1. Mn$_{2}$SiTeO$_{7}$ (Cm, #8): PET-OMat-S (machine-learned potential) mean atomic volume 12.7 Å³/atom
2. Al$_{6}$N$_{5}$P (P3m1, #156): PET-OMat-S (machine-learned potential) (remark: without LO-TO splitting) highest-frequency Γ mode without LO–TO splitting 810 cm^-1
3. FeIr (R$\bar{3}$m, #166): DFT (PBE) maximum site-projected spin moment 2.483 μB
4. Pb2GaNbO6 (P4/mmm): MACE-MPA-0 (machine-learned potential) (remark: without LO-TO splitting) highest-frequency Γ mode without LO–TO splitting 673 cm^-1
5. K3P (P63/mmc): PBEsol0 calculated bandgap 1.52 eV
6. SbAlP$_{2}$ (R3m, #160): PET-OMAD-S (machine-learned potential) ΔE$_{f}$ -0.04 eV/atom
7. ScGaAl$_{2}$O$_{6}$ (P$\bar{3}$m1, #164): MACE-MPA-0 (machine-learned potential) Voigt–Reuss–Hill shear modulus 96.97 GPa, VRH Young's modulus 249.2 GPa, single-crystal elastic constant C11 310.4 GPa, single-crystal elastic constant C12 156.2 GPa, single-crystal elastic constant C13 126.9 GPa, single-crystal elastic constant C33 300.4 GPa
8. HgZnSeTe (R3m), -2% biaxial strain in the (10-10) plane: DFT-LDA mean atomic volume 27.2 Å³/atom
9. TiO$_{2}$ (P3$_{1}$21, #152): GFN1-xTB (tight binding) mean atomic volume 17.0 Å³/atom [measured: TiO2 (P42/mnm): volume 10.41 Å³/atom (diffraction)]
10. InGa2As3 (Imm2), -0.5% biaxial strain in the (010) plane: MACE-MPA-0 (machine-learned potential) mean atomic volume 25.5 Å³/atom
11. Na2AlBZrO6 (R3m): DFT (PBE) calculated bandgap 3.02 eV
12. MoSi3C4 (P3m1): GFN1-xTB (tight binding) density of states within about 0.2 eV of the Fermi energy 0.322 states/eV per atom
13. BaCaMg4Sb4 (P2/m): hybrid DFT (HSE06) calculated bandgap 1.32 eV
14. B1 InN, (001) biaxial strain, ε$_{∥}$ = +1.5%, ε$_{⊥}$ = 0: RPBE calculated bandgap 0.00 eV [measured: unstrained InN (phase not stated): band gap 0.7 eV (approximate, revised value)]
15. Cd$_{4}$STe$_{3}$ (P$\bar{4}$m2, #115): PBEsol+D3(BJ) (remark: doubtful: it includes the strain energy of another functional's geometry) ΔE$_{f}$ -0.31 eV/atom
16. perovskite SrSnO$_{3}$ (Pnma, #62), ε = +2% along [010], all other strain components zero: revPBE+D3(BJ) hole conductivity effective mass (directional harmonic mean) 2.256 m₀